{"compound": "In3GaSe3S", "space_group": "P3m1", "system": "-2% biaxial strain in the (0001) plane", "method": "PBE+D3(BJ)", "strain perpendicular to the (0001) plane [%]": 1.183}
{"compound": "SrMgSi", "space_group": "P4/nmm", "method": "DFT (r2SCAN)", "density of states within about 0.2 eV of the Fermi energy [states/eV per atom]": 0.055, "arithmetic mean of the Voigt and Reuss shear moduli [GPa]": 34.48, "Hill Young's modulus EH [GPa]": 82.62, "elastic stiffness c11 [GPa]": 100.8, "elastic stiffness c12 [GPa]": 12.02, "elastic stiffness c13 [GPa]": 28.66}
{"compound": "LuGaYN3", "space_group": "Imm2", "system": "at 6 GPa", "method": "DFT (PBE)", "calculated minimum vertical band gap [eV]": 1.772}
{"compound": "graphite (C)", "space_group": "P63/mmc", "system": "+3% biaxial strain in the (0001) plane, other dimensions held", "method": "vdW-DF", "remark": "doubtful", "lowest zone-centre optic mode frequency (negative when imaginary) [1/cm]": 28.00}
{"compound": "Au2SrSnO4", "space_group": "P-3m1", "method": "DFT (LDA)", "volume per atom [A^3/atom]": 16}
{"compound": "NbWTi2O8", "space_group": "Cm", "method": "DFT (LDA)", "density of states within about 0.4 eV of the Fermi energy [states/eV per atom]": 0.179}
{"compound": "β-silicon nitride", "system": "started as P63", "method": "DFT (r2SCAN)", "remark": "doubtful: it includes the strain energy of another functional's geometry", "ΔE relative to I-43d [meV atom⁻¹]": -97.70}
{"compound": "KCrCl3", "space_group": "Pm-3m", "method": "DFT (PBEsol)", "calculated E_gap [eV]": 0.0}
{"compound": "HfZrNbN3", "space_group": "P-3m1", "system": "+2% uniaxial strain along [11-20]", "method": "DFT (PBE)", "density of states within about 0.4 eV of the Fermi energy [states/eV per atom]": 0.401, "strain energy [meV atom⁻¹]": 3.747, "stress along the uniaxial loading direction (positive for tension) [GPa]": 5.451}
{"compound": "SmLaRh2Pt2", "space_group": "Imm2", "system": "+3% biaxial strain in the (001) plane, other dimensions held", "method": "DFT (PBEsol)", "average nearest-neighbor distance ⟨dNN⟩ [angstrom]": 2.872, "shortest Sm–neighbor distance in the first coordination shell [angstrom]": 3.162, "longest Sm bond length in the first coordination shell [angstrom]": 3.397}
{"compound": "Hf3ZrS6Se2", "space_group": "Cm", "system": "+2.4% biaxial strain in the (100) plane", "method": "MACE-MPA-0+D3(BJ) (machine-learned potential)", "volume per atom [A^3/atom]": 23}
{"compound": "CoVTe4", "space_group": "P-6m2", "method": "r²SCAN+rVV10", "density of states within about 0.2 eV of the Fermi energy [states/eV per atom]": 0.491, "degree of spin polarisation around EF [%]": 36.44, "highest spin magnetic moment among all atomic sites [μ_B]": 1.367}
{"compound": "KNaSbNbO6", "space_group": "F-43m", "system": "+3% biaxial strain in the (110) plane", "method": "DFT (PBE)", "remark": "doubtful", "effective mass of electrons [m₀]": 0.33}
{"compound": "macedonite (PTO)", "system": "+1.6% biaxial strain in the (110) plane", "method": "DFT (LDA)", "mh* (harmonic average over directions) [m₀]": 0.456, "strain energy [meV atom⁻¹]": 4.228, "half-trace of the in-plane stress tensor (compression negative) [GPa]": 3.417}
{"compound": "W3Mo2Si10", "space_group": "C2/m", "method": "SevenNet-0 (machine-learned potential)", "formation enthalpy [eV/atom]": -0.5}
{"compound": "Li2TaOsO6", "space_group": "R3", "system": "+1.2% biaxial strain in the (0001) plane", "method": "DFT (PBE)", "density of states within about 0.2 eV of the Fermi energy [states/eV per atom]": 0.281, "degree of spin polarisation around EF [%]": 34.64, "highest spin magnetic moment among all atomic sites [μ_B]": 1.779, "strain energy [meV atom⁻¹]": 1.863, "half-trace of the in-plane stress tensor (compression negative) [GPa]": 2.583}
{"compound": "HfTi2SiO8", "space_group": "Pm", "system": "-1.5% uniaxial strain along [010]", "method": "DFT (PBEsol)", "mh* (harmonic average over directions) [m₀]": 1.959, "strain energy [meV atom⁻¹]": 2.871, "stress along the uniaxial loading direction (positive for tension) [GPa]": -5.856}
{"compound": "TaMo", "space_group": "Cmmm", "method": "DFT (PBE)", "volume per atom [A^3/atom]": 17}
{"compound": "HfSnS4", "space_group": "P-3m1", "method": "PBE+D3(BJ)", "arithmetic mean of the Voigt and Reuss shear moduli [GPa]": 25.13, "Hill Young's modulus EH [GPa]": 61.56, "elastic stiffness c11 [GPa]": 135.9, "elastic stiffness c12 [GPa]": 29.66, "elastic stiffness c13 [GPa]": 10.00}
{"compound": "Al3NPAs", "space_group": "Cm", "method": "DFT (PBEsol)", "volume per atom [A^3/atom]": 17}
{"compound": "AlB2P3", "space_group": "P3m1", "method": "rVV10", "remark": "doubtful: the average over energy may be far from the value at the Fermi level itself, and can even change the other way", "density of states within about 0.4 eV of the Fermi energy [states/eV per atom]": 0.212}
{"compound": "LaFeTe3", "space_group": "Pm-3m", "method": "DFT (PBE)", "D_calc [g/cm³]": 6.697, "average nearest-neighbor distance ⟨dNN⟩ [angstrom]": 2.833, "cell parameter a [angstrom]": 5.232, "mean distance between the tellurium site and the 2 closest atoms [angstrom]": 2.616}
{"compound": "Ta3SbO10", "space_group": "P4mm", "system": "at 3 GPa", "method": "DFT (PBE)", "volume per atom [A^3/atom]": 19}
{"compound": "iron(II) sulfide (FeS)", "space_group": "Pnma", "method": "DFT (r2SCAN)", "density of states within about 0.2 eV of the Fermi energy [states/eV per atom]": 0.623}
{"compound": "Al3B3N5P", "space_group": "Amm2", "method": "rev-vdW-DF2", "density of states within about 0.4 eV of the Fermi energy [states/eV per atom]": 0.105}
{"compound": "LiHgVF6", "space_group": "P-31c", "method": "DFT (r2SCAN)", "magnetic moment per atom [μB/atom]": 0.2}
{"compound": "TaVS5", "space_group": "Pm", "system": "at 0.5 GPa", "method": "SevenNet-l3i5 (machine-learned potential)", "volume per atom [A^3/atom]": 21}
{"compound": "germania (GeO2)", "space_group": "I41/amd", "method": "MACE-MPA-0 (machine-learned potential)", "formation enthalpy [eV/atom]": -1.7, "experiment": "GeO2 (P3121): formation enthalpy = -550 kJ/mol (298 K, thermochemical tables)"}
{"compound": "bcc cobalt", "method": "DFT (PBE)", "remark": "doubtful", "D_calc [g/cm³]": 8.780, "experiment": "Co (α): density = 8.9 g/cm³ (293 K)"}
{"compound": "Gd2Rh15Ga2C3", "space_group": "R-3m", "method": "PBE+U", "volume per atom [A^3/atom]": 15}
{"compound": "CrCl3", "system": "sheet", "method": "DFT (r2SCAN)", "ionization potential (IP) [eV]": 7.6}
{"compound": "TiSnS4", "space_group": "P-3m1", "system": "-0.8% biaxial strain in the (0001) plane", "method": "PBE+D3(BJ)", "lowest zone-centre optic mode frequency (negative when imaginary) [1/cm]": 33.90}